According to PET-OMAD-S (machine-learned potential), Ruddlesden-Popper Sr2SnO4 (I4/mmm) (-3% uniaxial strain along [110]) has a volume of 14.5 Å3/atom.

At the r2SCAN+D3(BJ) level, Al3B3As4Sb2 (P3m1) (remark: doubtful: it includes the strain energy of another functional's geometry) shows an E_f of 0.04 eV atom⁻¹.

At the PBEsol+D3(BJ) level, neptunium monosulfide (NpS) (Pm-3m, #221) shows a density of states within about 0.2 eV of the Fermi energy of 2.140 states/eV per atom, a ⟨v_F⟩ of 1.905 10⁵ m/s, a spin polarization near the Fermi level of 80.79 %, a G_H of 62.89 GPa, a VRH Young's modulus of 161.0 GPa and a second-order elastic constant C11 of 203.2 GPa.

According to r2SCAN, Zn3SnSe4 (I-42m) has a ρ of 5.030 g cm⁻³, an average nearest-neighbor distance ⟨d_NN⟩ of 2.520 Å, a cell length a of 5.974 Å, a unit-cell edge length c of 11.67 Å and a mean Zn-site bond distance (CN = 4) of 2.482 Å.

According to GLLB-SC, NaLiZnTe2 (P3m1, #156) has an electron effective mass of 0.14 m₀.

According to PET-OMAD-S (machine-learned potential), CaMgSb2 (I4/mmm, #139) has a volume of 26.7 Å3/atom.

At the HSE06 level, CrFeH (Pmma) (+1.5% biaxial strain in the (100) plane, other dimensions held) shows a density of states within about 0.2 eV of the Fermi energy of 0.509 states/eV per atom.

At the r2SCAN level, ScVIr6 (P4/mmm, #123) (+2.25% shear strain between [100] and [001]) shows an average nearest-neighbor distance ⟨d_NN⟩ of 2.671 Å, a d_min(Sc–first shell) of 2.747 Å and a longest Sc bond length in the first coordination shell of 2.811 Å.

At the TASK level, Ga3Al2N2As3 (Cm, #8) (remark: doubtful: so small a gap may close between the k-points) shows a computed band gap E_g of 0.02 eV.

According to LAK, ZnGa2GeO6 (P4/mmm, #123) has a density of states within about 0.2 eV of the Fermi energy of 0.251 states/eV per atom.

At the PBEsol level, BeZnPb2As4 (I-42m) shows an E_f of 0.02 eV atom⁻¹.

At the r2SCAN level, In2Al5P5Sb2 (R3m, #160) (+1.5% uniaxial strain along [11-20]) shows a volume of 24.6 Å3/atom.

According to rSCAN, W4Se5Te3 (P3m1, #156) (remark: doubtful: the gap is so narrow that the bands may be crossed or inverted) has a computed band gap E_g of 0.04 eV.

At the LDA level, CrSn3 (I4/mmm, #139) shows a magnetization M of 1.02 μB per atom.

According to vdW-DF-cx, Mn2RhSe4 (C2/m) (spins parallel) has a maximum spin magnetic moment on a single atom of 2.794 Bohr magnetons.

At the PET-OMat-S (machine-learned potential) level, Mn4Pt2CuAg (C222, #21) (+1% biaxial strain in the (001) plane) shows a volume of 15.1 Å3/atom.

According to HSE06, Cr2ZrTi2CP4 (Imm2, #44) has a maximum spin magnetic moment on a single atom of 3.214 Bohr magnetons.

At the GLLB-SC level, SnGeSSe (Pm, #6) shows a m_h* (harmonic average over directions) of 0.876 m₀.

At the HSE06 level, V2Ru (P-3m1, #164) shows a volume of 13.0 Å3/atom.

At the PBEsol level, ZrZnPbAl (Pmmm, #47) (-0.8% biaxial strain in the (001) plane) shows a volume of 19.1 Å3/atom.

At the EAM (force field) level, Ti3Co5Al4 (Pmm2, #25) (+1.5% biaxial strain in the (010) plane) (remark: doubtful: it relaxed to a cell whose proportions differ from the given one's by over 8%) shows a volume of 14.8 Å3/atom.

At the LDA level, C6H2I2N2O (P2_12_12_1, #19) (remark: doubtful: the result may have an error that comes from the set-up or the analysis) shows an electron effective mass of 6.63 m₀.

According to SCAN, wolframite-type scandium tantalate (P2/c, #13) (+1.2% uniaxial strain along [010]) (remark: doubtful) has an electron effective mass of 1.63 m₀.

At the BEEF-vdW level, ScU3Cu8Si8 (I4mm, #107) shows a density of states within about 0.4 eV of the Fermi energy of 0.943 states/eV per atom, a spin polarization near the Fermi level of 61.98 % and a maximum spin magnetic moment on a single atom of 2.150 Bohr magnetons.

At the SevenNet-0 (machine-learned potential) level, TiPdAu6 (C2/m) shows a bulk modulus B of 144 GPa.

At the r2SCAN level, BaLaMn2S5 (P4/mmm, #123) (+1.5% biaxial strain in the (001) plane) shows a magnetization M of 1.00 μB per atom.

At the HSE06 level, TaPd (P4/nmm, #129) shows a bulk modulus B of 223 GPa.

According to B3PW91, Mg2CdZn2O5 (I-4m2, #119) has a computed band gap E_g of 3.01 eV.

At the AM05 level, B27-titanium monoboride (+4.5% uniaxial strain along [100]) shows a density of states within about 0.2 eV of the Fermi energy of 0.516 states/eV per atom.

According to r2SCAN0, wolframite-type indium vanadate has a computed direct band gap of 4.051 eV.

In experiments on unstrained MgSiO3 (Pbca), the volume is 10.43 Å³/atom (diffraction). According to r2SCAN, MgSiO3 post-perovskite (Cmcm) (-2% biaxial strain in the (001) plane) has a volume of 7.8 Å3/atom.

According to mBJ, LiBa4Ta3O12 (Im-3m) has an electron effective mass of 0.94 m₀.